Compound; Space group; Case; Method; Remark; Result; experiment
ordered Ta₀.₅Nb₀.₅C; Pmmn, No. 59; -; hybrid DFT (HSE06); doubtful: it includes the strain energy of another functional's geometry; formation energy from the elements -0.73 eV atom⁻¹; -
Sc7InN8; Cmmm; -; r2SCAN+rVV10; -; average volume per atom 11.5 Å³ per atom; -
SiSeH₂; Cm, No. 8; lattice parameters set to SiSH₂ values; optB88-vdW; without LO-TO splitting; highest optical phonon frequency at Γ 4140 cm-1; -
Br; Fmmm; at 2 GPa; HSE06+D3(BJ); -; average volume per atom 30.3 Å³ per atom; Br (Cmce) at ambient pressure: volume = 32.57 Å³/atom (123 K, diffraction)
Pd₂Au; Immm, No. 71; -; DFT-PBEsol; -; "DOS within ~0.2 eV of EF 1.446 states/eV per atom; average Fermi velocity 2.809 10⁵ m/s; direction-averaged Drude plasma frequency 6.283 eV; direction-averaged ρλ 6.529 10⁻¹⁶ Ω m²; energy relative to the I4/mmm phase -3.98 meV/atom"; -
Y₅N₄; R3̄m, No. 166; -; r2SCAN+D3(BJ); without LO-TO splitting; highest optical phonon frequency at Γ 529 cm-1; -
Ba2Zn4Al2SiGe; Amm2; -1.5% uniaxial strain along [001]; r2SCAN+SOC; -; calculated band gap Eg 0.00 eV; -
Pt6ZnSb; Fm-3m; -; PET-OMat-S (machine-learned potential); -; formation energy from the elements -0.29 eV atom⁻¹; -
AlAgCu₂; P4mm, No. 99; -; hybrid DFT (HSE06); doubtful: it includes the strain energy of another functional's geometry; formation energy from the elements -0.07 eV atom⁻¹; -
CSi₃; P3m1, No. 156; -; GAM; -; formation energy from the elements 0.39 eV atom⁻¹; -
HfS; P63mc; -; DFT (r2SCAN); -; formation energy from the elements -1.17 eV atom⁻¹; -
ordered Ta₀.₅Nb₀.₅W₂Mo; P4̄m2, No. 115; -; DFT (LDA); doubtful: it includes the strain energy of another functional's geometry; formation energy from the elements -0.08 eV atom⁻¹; -
β-tungsten carbide; -; -; optB88-vdW; -; average volume per atom 10.7 Å³ per atom; WC (P-6m2): volume = 10.38 Å³/atom (300 K, diffraction)
TiZrPtS₆; P3m1, No. 156; -; HSE06+D3(BJ); -; "calculated lowest direct bandgap 0.818 eV; direction-averaged hole mass mh (harmonic mean) 0.628 mₑ; shear modulus (VRH average) 39.03 GPa; VRH-averaged elastic modulus E 94.18 GPa; stiffness matrix element C11 177.7 GPa; stiffness matrix element C12 41.19 GPa"; -
NbPd₂; Immm, No. 71; under biaxial strain of -1% in the (100) plane; DFT (r2SCAN); without LO-TO splitting; highest optical phonon frequency at Γ 204 cm-1; -
RbKMgH₄; I4mm, No. 107; -; DFT (LDA); -; electron effective mass 0.44 mₑ; -
MgBe₃S₂Te₂; R3m, No. 160; -; PET-OMAD-S (machine-learned potential); -; "shear modulus (VRH average) 25.89 GPa; VRH-averaged elastic modulus E 67.80 GPa; stiffness matrix element C11 96.12 GPa; stiffness matrix element C12 33.91 GPa; stiffness matrix element C13 33.69 GPa; stiffness matrix element C33 147.8 GPa"; -
MgScInSi; Pmmm; -; PET-OMat-S (machine-learned potential); -; "shear modulus (VRH average) 32.54 GPa; VRH-averaged elastic modulus E 83.71 GPa; Poisson's ratio (Hill) 0.286; vL (polycrystal) 4.931 km/s; aggregate shear-wave velocity VS 2.699 km/s; Debye temperature from elastic wave velocities 331.7 K"; -
CaMgAgY; F-43m; -; rMS-RPBEl; -; average volume per atom 27.2 Å³ per atom; -
rock-salt tin(II) telluride; Fm3̄m, No. 225; under biaxial strain of +1% in the (111) plane; DFT (LDA); -; calculated band gap Eg 0.00 eV; unstrained SnTe (rock-salt, Fm-3m): band gap = 0.3 eV (0 K, direct)
TaW2MoSi8; Cmmm; -; PET-OMat-S (machine-learned potential); -; frequency of the lowest Γ-point optical mode (negative values denote imaginary frequencies) 130.8 cm-1; -
Pt₄Au; C2/m, No. 12; -; DFT (r2SCAN); -; average volume per atom 15.7 Å³ per atom; -
Pd₅Sn; R32, No. 155; -; DFT-PBEsol; -; formation energy from the elements -0.36 eV atom⁻¹; -
Pb₆S₃SeTe₂; C2/m, No. 12; -; DFT-PBEsol; -; formation energy from the elements -0.48 eV atom⁻¹; -
Ba2ZnCd3O6; C2; -; r2SCAN+D3(BJ)-ATM; doubtful; ε(0) 37.6; -
Rb₄KAgTe₂H₂; I4/mmm, No. 139; -; vdW-DF2; -; "aggregate shear-wave velocity VS 1.638 km/s; Debye temperature from elastic wave velocities 167.4 K"; -
Sn₃Sb₂Se₆; P3̄1m, No. 162; -; DFT (LDA); -; formation energy from the elements -0.23 eV atom⁻¹; -
Ti₂NbGe₂Si₄; C222, No. 21; -; DFT (LDA); -; DOS within ~0.2 eV of EF 0.321 states/eV per atom; -
AuPS₂; Pm, No. 6; -; r2SCAN+D3(BJ); -; "a-axis lattice constant 5.308 angstrom; b 3.221 angstrom; lattice parameter c 5.525 angstrom; D_calc 5.540 g/cm³; mean NN distance 2.107 angstrom; nearest-neighbor distance averaged over S atoms 2.083 angstrom"; -
L12 FePd3; Pm-3m; -; DFT-PBEsol; -; "DOS within ~0.2 eV of EF 0.888 states/eV per atom; spin polarization P close to the Fermi level -51.55 %; maximum local spin moment 3.324 Bohr magnetons"; ordered moment = 3.1 μB (ordered, for Fe)
Mo₂ReSSe₅; Cm, No. 8; under biaxial strain of -1.6% in the (001) plane; r2SCAN+D3(BJ); -; "a-axis lattice constant 5.580 angstrom; b 9.637 angstrom; lattice parameter c 6.751 angstrom; D_calc 7.646 g/cm³; mean NN distance 2.449 angstrom; smallest first-neighbour distance of sulfur 2.356 angstrom"; -
Ca₂LaTaO₆; R3̄, No. 148; under biaxial strain of -1.6% in the (0001) plane; DFT-PBEsol; -; "strain energy per atom 7.092 meV/atom; average in-plane stress (tensile positive) -5.047 GPa"; -